DFT results

Formula; Space group; System; Method; Remark; Result; experiment
platinum sulfide PtS; F-43m, No. 216; -; RPA@r²SCAN; -; energy relative to the P42/mmc structure 629.5 meV/atom; -
Fe3CoNi8 intermetallic; Cmmm, No. 65; biaxial ε_∥ = +1%, (001) plane; PBEsol; -; volume 10.7 Å³ per atom; -
Nb8Re intermetallic; I4/mmm, No. 139; P = 16 GPa; r2SCAN; -; calculated band gap 0.00 eV; -
C15 TaV2; -; -; PBEsol; -; volume 14.6 Å³ per atom; volume 15.29 Å³/atom (diffraction)
yttrium aluminum gallium nitride YAlGaN3; Imm2, No. 44; -; PBEsol; -; volume 10.9 Å³ per atom; -
Sn4TiS4Se6; P3m1, No. 156; -; rev-vdW-DF2; -; calculated smallest direct gap 0.359 eV; -
W2Pd2AgAu intermetallic; Imma, No. 74; P = 4 GPa; PET-OMat-S (machine-learned potential); -; volume 15.9 Å³ per atom; -
Li2GeTe3; P1; -; WC; doubtful; hole mass (harmonic mean over directions) 0.809 m_e; -
strontium scandium sulfide SrScS2; R-3m, No. 166; -; HSE06; -; bulk modulus 77 GPa; -
LiIn3P2Te2; P-4m2, No. 115; -; PBEsol; -; elastic Debye temperature 200.0 K; -
rubidium scandium telluride RbScTe2; P6_3/mmc, No. 194; -; GW (G₀W₀@HSE06); -; calculated smallest direct gap 2.783 eV; -
C12H4F4At2O2; P-1, No. 2; -; PET-MAD-S 1.6+D3(BJ) (machine-learned potential); -; lowest optical phonon at the zone centre (negative if imaginary) 30.21 cm⁻¹; -